DFT results

Q: What does HSE06@PBE give for zinc blende AlP?
A: The computed electronic band gap is 2.30 eV.
Experiment gives AlP (F-43m) a band gap of 2.5 eV.

Q: What does DFT (PBE) give for CsTe2O6 in Fd-3m (on the lattice of CsSe2O6)?
A: The computed electronic band gap is 0.00 eV.
When unstrained CsTe2O6 (R-3m) is measured, the band gap is 1.36 eV (powder, diffuse reflectance).

Task: estimate the HSE06@PBE result for a 2D sheet of GeBiSbSe4.
Answer: computed electronic band gap 0.54 eV

Q: What does HSE06@PBE give for orthorhombic MgCd2STe2 in Imm2 ((100)-plane biaxial strain: +3%, cell clamped out of plane)?
A: The computed electronic band gap is 1.29 eV.

Q: What does DFT (PBE) give for W2O3S3 in Cmm2 (at 2 GPa)?
A: The computed electronic band gap is 0.00 eV.

Task: estimate the GW (G0W0@PBE) result for tetragonal ZnO in P4_2/mnm.
Answer: computed electronic band gap 1.89 eV
When ZnO (phase not stated) is measured, the band gap is 3.35 eV (bulk, listed as optical band gap).

Task: estimate the GW (G0W0@PBE) result for trigonal ordered MoS0.5Se1.5 in P3m1.
Answer: computed electronic band gap 0.98 eV

Task: estimate the r2SCAN0 result for monoclinic InS in C2/m (-1% isotropic strain within the (001) plane).
Answer: computed electronic band gap 2.54 eV
In experiments on unstrained InS (Pnnm), the band gap is 1.9 eV (single crystal, 300 K, optical measurements).

Q: What does GW (G0W0@PBEsol) give for monoclinic ordered In0.5Al1.5O3 in Pm?
A: The computed electronic band gap is 3.74 eV.

Task: estimate the HSE06@PBE result for galena (PbS).
Answer: computed electronic band gap 0.86 eV
As measured, it has a band gap of 0.42 eV (NaCl type, 300 K, direct).

Task: estimate the HSE06@PBE result for trigonal ordered Ga0.5Al0.5As in P3m1.
Answer: computed electronic band gap 1.54 eV

Q: What does HSE06@PBE give for monoclinic ordered HfSnS3.5Se0.5 in Cm?
A: The computed electronic band gap is 0.92 eV.